According to PBEsol, ZrW2MoN4 (space group P2/m) (+1.6% uniaxial strain along [100], other dimensions held) (remark: doubtful: the k-mesh, or the interpolation on it, may be too coarse) has a density of states within about 0.2 eV of the Fermi level of 0.423 states/eV per atom.
According to rSCAN, rocksalt lutetium monosulfide (space group Fm-3m, #225) ((110) in-plane biaxial strain of -3%) (remark: doubtful: the k-mesh, or the interpolation on it, may be too coarse) has a density of states within about 0.2 eV of the Fermi level of 0.372 states/eV per atom and a mean Fermi velocity of 9.980 10⁵ m/s.
According to PBEsol, AlIn₃N₂Sb₂ (space group Pmm2, #25) (remark: doubtful: the k-mesh, or the interpolation on it, may be too coarse) has a density of states within about 0.2 eV of the Fermi level of 0.340 states/eV per atom.
At the optB88-vdW level, rocksalt zirconium nitride shows a density of states within about 0.2 eV of the Fermi level of 0.344 states/eV per atom, a mean Fermi velocity of 9.916 10⁵ m/s, a shear modulus (Hill average) of 149.4 GPa, a Young's modulus (Hill average) of 375.0 GPa, an elastic constant C11 of 544.9 GPa and an elastic constant C12 of 110.1 GPa. Experiment gives it a shear modulus of 160 GPa, a Young's modulus of 510 GPa (fcc), a C11 of 471 GPa (rock salt) and a C12 of 88 GPa (295 K, neutron scattering).
According to LDA, As₂CoLi₂Mn (space group P-4m2, #115) (remark: doubtful) has a density of states within about 0.2 eV of the Fermi level of 0.720 states/eV per atom, a spin polarisation near the Fermi level of -40.51 % and a largest spin moment on one atom of 1.795 μB.
At the rSCAN level, ordered Hf₀.₅Zr₀.₅N (space group P4/mmm, #123) shows a density of states within about 0.2 eV of the Fermi level of 0.304 states/eV per atom and a mean Fermi velocity of 10.26 10⁵ m/s.
According to PBE, AuBi₃ (space group P4/mmm, #123) has a density of states within about 0.2 eV of the Fermi level of 0.471 states/eV per atom.
At the r2SCAN level, NbSi₂Zr (space group Pmmm, #47) (10 GPa) shows a density of states within about 0.2 eV of the Fermi level of 0.493 states/eV per atom.
At the PBE level, Si3C (space group R3m) (at 10 GPa) shows a density of states within about 0.2 eV of the Fermi level of 0.232 states/eV per atom and a mean Fermi velocity of 8.815 10⁵ m/s.
According to revPBE, Pd (space group Fm-3m) has a density of states within about 0.2 eV of the Fermi level of 2.273 states/eV per atom, a mean Fermi velocity of 2.685 10⁵ m/s, a shear modulus (Hill average) of 39.63 GPa, a Young's modulus (Hill average) of 109.5 GPa, an elastic constant C11 of 181.7 GPa and an elastic constant C12 of 139.5 GPa. In experiments on Pd (Fm-3m), the shear modulus is 48.3 GPa, the Young's modulus is 117 GPa (99.5% purity), the C11 is 227.1 GPa (single crystal, 300 K) and the C12 is 176.1 GPa (0 K, low-temperature limit).
According to rev-vdW-DF2, Ge3Sn2C3 (space group P3m1) (at 6 GPa) has a density of states within about 0.2 eV of the Fermi level of 0.309 states/eV per atom.
According to r2SCAN+rVV10, C₄GePb₅ (space group R3m, #160) has a density of states within about 0.2 eV of the Fermi level of 0.213 states/eV per atom.
At the PBE level, magnesium silver antimonide (space group F-43m, #216) ((001) in-plane biaxial strain of +1.2%) shows a density of states within about 0.2 eV of the Fermi level of 0.165 states/eV per atom and a mean Fermi velocity of 7.077 10⁵ m/s.
According to LAK, NNbTa (space group P4/nmm, #129) has a density of states within about 0.2 eV of the Fermi level of 0.514 states/eV per atom.
At the PBEsol level, NiPtScSi₂ (space group I4mm, #107) shows a density of states within about 0.2 eV of the Fermi level of 0.476 states/eV per atom.
At the LDA+SOC level, C₂TaTi (space group P4/mmm, #123) shows a density of states within about 0.2 eV of the Fermi level of 0.310 states/eV per atom and a mean Fermi velocity of 6.565 10⁵ m/s.
According to PW91, Cu₄MgS₄Se (space group R3m, #160) has a density of states within about 0.2 eV of the Fermi level of 0.809 states/eV per atom.
At the PBE+D3(BJ) level, S₂Se₂VW (space group P3m1, #156) (1.5 GPa) shows a density of states within about 0.2 eV of the Fermi level of 0.262 states/eV per atom, a spin polarisation near the Fermi level of -41.04 % and a largest spin moment on one atom of 0.710 μB.
At the RPBE level, LaO₂SV (space group P4/mmm, #123) (remark: not the ground state) shows a density of states within about 0.2 eV of the Fermi level of 0.544 states/eV per atom, a spin polarisation near the Fermi level of 55.55 % and a largest spin moment on one atom of 1.168 μB.
According to PBEsol, rock-salt InSb (space group Fm-3m) has a density of states within about 0.2 eV of the Fermi level of 0.620 states/eV per atom and a mean Fermi velocity of 10.11 10⁵ m/s.
At the r2SCAN level, cubic SrRuO3 (space group Pm-3m) (at 12 GPa) (remark: not the ground state) shows a density of states within about 0.2 eV of the Fermi level of 0.222 states/eV per atom, a spin polarisation near the Fermi level of -62.29 % and a largest spin moment on one atom of 1.453 μB. As measured, SrRuO3 (perovskite, Pnma) at ambient pressure has an ordered moment of 1.4 μB (for Ru, neutron diffraction).
According to PBE, Mn2FeNi3 (space group Pmmm) (-2% uniaxial strain along [100]) has a density of states within about 0.2 eV of the Fermi level of 1.187 states/eV per atom, a spin polarisation near the Fermi level of 33.14 % and a largest spin moment on one atom of 2.322 μB.
At the r2SCAN+rVV10 level, NbO₂S₂Ta (space group Cm, #8) ((100) in-plane biaxial strain of +2.4%) shows a density of states within about 0.2 eV of the Fermi level of 0.391 states/eV per atom.
At the PBE level, C54 TiSi2 (space group Fddd) (-2.4% uniaxial strain along [100]) shows a density of states within about 0.2 eV of the Fermi level of 0.359 states/eV per atom.
According to LAK, MoSe₄Sn (space group P-6m2, #187) (using the SnMoS₄ cell parameters) has a density of states within about 0.2 eV of the Fermi level of 0.265 states/eV per atom.
At the LAK level, CdAs (space group P63/mmc) shows a density of states within about 0.2 eV of the Fermi level of 0.601 states/eV per atom and a mean Fermi velocity of 6.356 10⁵ m/s.
At the PW91 level, PdAg7 (space group Pmm2) shows a density of states within about 0.2 eV of the Fermi level of 0.287 states/eV per atom.
According to r2SCAN, rocksalt silver fluoride (space group Fm-3m, #225) has a density of states within about 0.2 eV of the Fermi level of 0.506 states/eV per atom and a mean Fermi velocity of 1.534 10⁵ m/s.
At the PBE level, AgCrSe2 (space group R-3m) (remark: doubtful) shows a density of states within about 0.2 eV of the Fermi level of 0.100 states/eV per atom and a spin polarisation near the Fermi level of 90.15 %.
At the r2SCAN level, YSc2Al2Sb5 (space group R3m) shows a density of states within about 0.2 eV of the Fermi level of 0.316 states/eV per atom.
According to rSCAN, C₄PbSi₄Sn (space group P3m1, #156) has a density of states within about 0.2 eV of the Fermi level of 0.157 states/eV per atom.
At the PBEsol level, an isolated sheet of GeSc₂Se₂Te₂ (biaxial strain ε∥ = +1%) shows a density of states within about 0.2 eV of the Fermi level of 0.284 states/eV per atom.